crystal & space group & system & method & bulk modulus [GPa] & expt. \\
\hline
TiNbN2 & No. 187 & - & r2SCAN meta-GGA & 299 & - \\
GaYN2 & P-4m2 & - & DFT (PBE) & 132 & - \\
WCo2Al & No. 123 & - & r2SCAN meta-GGA & 250 & - \\
Ru3Cu & No. 187 & - & PET-OMAD-S (machine-learned potential) & 257 & - \\
half-Heusler MgNiSb & F-43m & - & DFT (PBEsol) & 93 & - \\
SiC & No. 65 & - & PBE+D3(BJ) & 119 & SiC (zinc-blende (B3, 3C), F-43m): bulk modulus 221 GPa (powder, 300 K, in situ synchrotron XRD) \\
WC-type MoC & - & - & PET-OMAD-S (machine-learned potential) & 324 & - \\
Ti2VB6 & No. 166 & - & DFT (PBEsol) & 276 & - \\
TiPtSi & No. 216 & - & PET-OMAD-S (machine-learned potential) & 179 & - \\
TiOs & No. 221 & at the lattice parameters of HfOs & PET-MAD-S 1.6 (machine-learned potential) & 150 & - \\
Ga3P2As & No. 156 & - & DFT (PBEsol) & 80 & - \\
TiMoC & No. 109 & - & DFT (PBEsol) & 210 & - \\